formula  space group  system  method  remark  result  observed
Mn2Zr2CSn2  I4/mmm  -  DFT-r2SCAN  -  electronic density of states near the Fermi level (within about 0.2 eV) 0.489 states/eV per atom; near-EF spin polarization -40.20 %; largest local magnetic moment (spin contribution) 3.408 Bohr magnetons  -
MnCo2Ge  Fm-3m  -  DFT-PBEsol  -  electronic density of states near the Fermi level (within about 0.2 eV) 0.316 states/eV per atom; average vF 5.079 10⁵ m/s; near-EF spin polarization 96.99 %; largest local magnetic moment (spin contribution) 2.993 Bohr magnetons; magnetocrystalline anisotropy energy E_MCA (positive favors an easy axis) 0.000 meV atom⁻¹; K_MCA (> 0 for an easy axis) 0.000 MJ/m³  ordered moment 3.25 μB (for Mn, XMCD)
PdNb2Se6  C2/m, no. 12  -0.5% biaxial strain in the (100) plane  SG4  -  electronic density of states near the Fermi level (within about 0.2 eV) 0.226 states/eV per atom  -
Ru3CoNiGa5  P4mm, no. 99  at 8 GPa  DFT-r2SCAN  -  electronic density of states near the Fermi level (within about 0.2 eV) 0.506 states/eV per atom  -
Pd2BiTe  P-6m2, no. 187  +1.2% uniaxial strain along [1-100]  MS-PBEl  -  electronic density of states near the Fermi level (within about 0.2 eV) 0.511 states/eV per atom; average vF 6.038 10⁵ m/s  -
PtNi4  I4/mmm  -  vdW-DF-C09  -  electronic density of states near the Fermi level (within about 0.2 eV) 1.660 states/eV per atom; near-EF spin polarization -72.18 %; largest local magnetic moment (spin contribution) 0.657 Bohr magnetons  -
Mo2GaC  R-3m  -  PBEsol+SOC  -  electronic density of states near the Fermi level (within about 0.2 eV) 0.984 states/eV per atom; average vF 3.556 10⁵ m/s  -
cesium hexabromouranate(IV)  Fm-3m, no. 225  -  DFT-PBEsol  doubtful  electronic density of states near the Fermi level (within about 0.2 eV) 1.123 states/eV per atom; near-EF spin polarization 100 %  -
ordered Hf0.5Ti0.5VN2  Pmm2, no. 25  +1.6% uniaxial strain along [001], other dimensions held  DFT-r2SCAN  -  electronic density of states near the Fermi level (within about 0.2 eV) 0.594 states/eV per atom; E(ε) − E(0) 3.587 meV atom⁻¹; longitudinal stress in uniaxial tension (+) or compression (−) 7.379 GPa  -
PtPd3Ge4  Pm, no. 6  -  DFT (LDA)  -  electronic density of states near the Fermi level (within about 0.2 eV) 0.283 states/eV per atom  -
Ta3B4  Immm, no. 71  +4.5% shear strain between [100] and [001]  DFT-PBEsol  -  electronic density of states near the Fermi level (within about 0.2 eV) 0.254 states/eV per atom; E(ε) − E(0) 13.77 meV atom⁻¹; shear stress 9.539 GPa  -
Y2Zn2Pb  P4/mbm  -  r2SCAN+rVV10  doubtful  electronic density of states near the Fermi level (within about 0.2 eV) 0.386 states/eV per atom  -
Hf2TiAl3C2  P3m1  -  DFT-PBEsol  -  electronic density of states near the Fermi level (within about 0.2 eV) 0.620 states/eV per atom  -
CoPd5  R32, no. 155  -  PBEsol+SOC  -  electronic density of states near the Fermi level (within about 0.2 eV) 1.376 states/eV per atom; largest local magnetic moment (spin contribution) 2.152 Bohr magnetons; largest orbital moment magnitude on any atom 0.122 Bohr magnetons  -
Al2B2P3N  P3m1  -  DFT-PBEsol  -  electronic density of states near the Fermi level (within about 0.2 eV) 0.121 states/eV per atom; G_Hill 89.70 GPa; polycrystalline Young's modulus (Hill) 220.7 GPa; C11 250.9 GPa; C12 67.15 GPa; C13 64.51 GPa  -
TaMoNiGa5  Pmm2, no. 25  -  WC  -  electronic density of states near the Fermi level (within about 0.2 eV) 0.466 states/eV per atom  -
nickel germanide  C2/m, no. 12  -  BEEF-vdW  -  electronic density of states near the Fermi level (within about 0.2 eV) 0.425 states/eV per atom  -
AgAl3  P63/mmc, no. 194  -  OFR2  -  electronic density of states near the Fermi level (within about 0.2 eV) 0.447 states/eV per atom  -
Cr3Re4  I4/mmm, no. 139  -  DFT-PBEsol  -  electronic density of states near the Fermi level (within about 0.2 eV) 1.097 states/eV per atom  -
CrRuIr2  P4/mmm, no. 123  on the lattice of NbRuIr2  DFT-PBEsol  -  electronic density of states near the Fermi level (within about 0.2 eV) 0.970 states/eV per atom; average vF 4.652 10⁵ m/s; near-EF spin polarization 24.54 %; G_Hill 167.3 GPa; polycrystalline Young's modulus (Hill) 395.1 GPa; C11 369.7 GPa  -
ordered TaGa0.75Al0.25  Pmm2, no. 25  -  HISS+SOC  -  electronic density of states near the Fermi level (within about 0.2 eV) 0.142 states/eV per atom  -
Ti2CoPtSi2  R3m, no. 160  on the lattice of Ti2CoNiSi2  HISS  -  electronic density of states near the Fermi level (within about 0.2 eV) 0.365 states/eV per atom  -
Co5Ge3  Cmmm, no. 65  -  v2-sregTM  -  electronic density of states near the Fermi level (within about 0.2 eV) 0.471 states/eV per atom; near-EF spin polarization 9.04 %; largest local magnetic moment (spin contribution) 0.738 Bohr magnetons  -
VZnCd2Al3  C2/m, no. 12  -  DFT-PBEsol  -  electronic density of states near the Fermi level (within about 0.2 eV) 0.320 states/eV per atom  -